Compound & Space group & System & Functional & Remark & Result & observed \\
\hline
chalcopyrite LiInTe2 & I-42d & carriers: electrons & PBEsol, with HSE06's band energies & - & electron mobility along the highest-mobility axis (full matrix elements) 320 cm²/Vs; electron mobility perpendicular to the c axis in a tetragonal, trigonal or hexagonal crystal 320 cm²/Vs; electron mobility along the c axis of a tetragonal, trigonal or hexagonal crystal 250 cm²/Vs; weighted electron mobility μ(m*$_{DOS}$/m$_e$)^(3/2) 35 cm²/Vs; electron transport relaxation time τ$_e$ 44 fs; absolute value of the Seebeck coefficient S at n = 10¹⁸ cm⁻³ (n-type, same model) 290 μV K⁻¹ & - \\
Co$_5$Al$_4$Ge & P4/mmm & gap: HSE06 & Meep, on PBEsol & - & two-pitch best-focus delta of the mask 5.2 nm; dense-line contrast of the mask 95.2 % & - \\
β-chromic arsenate & - & - & r2SCAN & - & largest atomic magnetic moment 2.37 Bohr magnetons; saturation magnetisation μ_0M_s 0.00 T; min(E$_{non}$-FM) − E$_{FM}$ -1 meV per magnetic atom & - \\
YRh$_2$(210) surface & Fd-3m & - & r2SCAN & - & surface energy σ 2.0 J/m² & - \\
Zn$_3$Al$_2$Te$_6$ & R3 & - & r2SCAN & - & ε$_{inf}$ 7.29; lowest zone-centre optical mode frequency 45 cm⁻¹; maximum zone-center phonon frequency with LO-TO splitting 322 cm⁻¹ & - \\
potassium lanthanum double tungstate (KLaW$_2$O$_8$) & C2/m & - & HSE06 & - & average volume per atom 14 Å^3/atom & - \\
DyVO4 & I41/a & - & r2SCAN & - & shear modulus 66 GPa; Young's modulus of elasticity 175 GPa & - \\
Ti$_3$Mo$_{13}$ & C2/m & - & r2SCAN+rVV10 & - & theoretical density 9.32 g cm⁻³; signed distance to the hull of all other phases (positive above) 0 meV/atom; cohesive energy 5.93 eV/atom; N(E$_F$) 0.49 per eV per atom & - \\
GaV$_2$O$_6$ & Cm & - & r2SCAN+U & - & ΔE$_f$ -2.3 eV/atom & - \\
CaCu$_6$Ge$_2$ & P4/mmm & wavelength: 555, thickness: 200 & PBEsol & - & b* color value (+ yellow, − blue) 4; C* (CIE L*C*h) 4; solar absorptance of a flat surface 33 %; daylight transmittance at a film thickness of 200 nm 0.00 %; width of the photon-energy interval showing hyperbolic behaviour 0.00 eV; reflectance contrast between polarisations at 555 nm 12 points & - \\
Zr$_4$GaC$_2$ & Cmcm & - & r2SCAN & - & average interband ε$_2$ from 800 to 2500 nm 24.2; mean absorption cross section per unit volume of a small sphere in water at wavelengths from 700 to 1350 nm 7.1 μm² per μm³; mean absorption cross section per unit volume of a small sphere in water at wavelengths from 400 to 700 nm 13.5 μm² per μm³ & - \\
La$_2$Cu$_2$Ga & Immm & - & PBEsol & - & resistivity ρ at 300 K 115 μΩ-cm & - \\
Re$_2$AlSi$_3$ & P4mm & - & r2SCAN & - & net magnetic moment μ 0.0 μB per atom & - \\
CoAl$_2$ & Fd-3m & - & r2SCAN & - & 300 K resistivity of 8-nm-wide square nanowires from r2SCAN, corrected for spin-orbit interaction where applicable 43.4 μΩ-cm; Drude relaxation time at 300 K (r2SCAN, with any spin-orbit correction) 13.1 fs; electrical resistivity due to phonon scattering at 77 K in the Ziman approximation, using r2SCAN with any correction for spin-orbit interaction 2.93 μΩ-cm; plasma energy ħω_p calculated with r2SCAN, including any SOC shift 3.63 eV; r2SCAN phonon-limited temperature coefficient of resistivity α at 300 K with any correction for spin-orbit coupling 0.392 % per K; r2SCAN electrical resistivity anisotropy ratio (max/min, including any SOC correction) 1.00 & - \\
BaMn$_2$P$_2$ & I4/mmm & - & Boltzmann equation in r2SCAN & - & coherence fraction κ$_C$/(κ$_P$ + κ$_C$) at 300 K from r2SCAN BTE calculations 1.12 %; r2SCAN average phonon linewidth-to-frequency ratio at 300 K 1.0 % & - \\
Mg$_3$Te$_2$Se & R-3m & - & an independent-particle absorption spectrum (r2SCAN, shifted to G0W0's gap) & by direct transitions alone, 0.84 eV above the indirect gap & photon energy at α = 1 × 10⁴ cm⁻¹ 3.33 eV & - \\
InGaAl2O6 & C2/c & - & HSE06 & - & theoretical minimum vertical gap between the valence and conduction bands 3.54 eV; theoretical band-gap energy (incl. SOC) 3.54 eV & - \\
LaCuGe$_2$(110) surface & Cmcm & - & r2SCAN & - & surface energy σ 1.1 J/m² & - \\
V2C & P-3m1 & - & phonons alone in PBEsol, at 300 K & - & electron mean free path λ (300 K) 9.1 nm & - \\
Sc$_5$MgIn$_2$ & P4/mmm & - & r2SCAN & - & shear modulus 37 GPa; Young's modulus of elasticity 92 GPa & - \\
TlFeBr3 & Pnma & (010) surface & r2SCAN+rVV10 & - & surface energy σ 0.3 J/m² & - \\
Sc$_3$GaO$_6$ & Cmc2$_1$ & - & r2SCAN & - & ΔE$_f$ -3.4 eV/atom & - \\
ordered Mg$_{0.2}$Zn$_{0.8}$Te & I-4 & - & r2SCAN+rVV10 with independent particles and G0W0's gap & - & Abbe no. 10.5; spread in the absorption edge across light polarizations 0.00 eV; ion-clamped dielectric constant within the independent-particle approximation (IPA) 6.57; maximum theoretical power conversion efficiency (PCE) of a solar absorber layer 30 nm thick 1.4 %; absorption coefficient at 589 nm 0.00 per μm & - \\
hafnium(III) nitride (HfN) & P-6m2 & - & r2SCAN & - & theoretical density 13.35 g cm⁻³; signed distance to the hull of all other phases (positive above) 392 meV/atom; cohesive energy 7.10 eV/atom; N(E$_F$) 0.06 per eV per atom & HfN (Fm-3m): cohesive energy = 371 kcal/mol; HfN (cubic, Fm-3m): density = 13.8 g/cm³ (298 K) \\
Ba$_3$GaO$_5$ & I4/mcm & - & r2SCAN & - & theoretical density 6.02 g cm⁻³; signed distance to the hull of all other phases (positive above) 56 meV/atom; cohesive energy 5.07 eV/atom; N(E$_F$) 0.58 per eV per atom & - \\
Sc$_2$SiSe & Cmcm & - & r2SCAN & - & mean free path above which phonons carry half of the heat at 300 K (Boltzmann transport, r²SCAN) 29.0 nm; r2SCAN BTE 4ph share of heat-carrying phonon scattering at T = 300 K 8.9 % & - \\
MnCo$_2$Ga$_4$ & R-3m & - & r2SCAN & - & ΔE$_f$ -0.2 eV/atom & - \\
Na2UO4 & Pbam & - & r2SCAN & - & average volume per atom 14 Å^3/atom & Na2UO4 (Pccn): volume = 14.49 Å³/atom (diffraction) \\
weberite-type Na$_2$MgCrF$_7$ & - & - & r2SCAN & - & ΔE$_f$ -3.3 eV/atom & - \\
CdZn$_4$Se$_4$S & I-4 & temperature: 600, bands: hse06, carriers: electrons, doping: 19 & phonons at Γ and the response to a field (r2SCAN) & - & static dielectric constant used in AMSET 9.6; effective polar-mode energy E$_{po}$ 31 meV & - \\
Na$_3$CoO$_3$ & P-1 & - & HSE06 & - & theoretical band-gap energy 3.5 eV & - \\
ScRu$_3$Al$_2$ & Cmmm & - & PBEsol & - & theoretical density 7.89 g cm⁻³; signed distance to the hull of all other phases (positive above) 6 meV/atom; N(E$_F$) 0.99 per eV per atom & - \\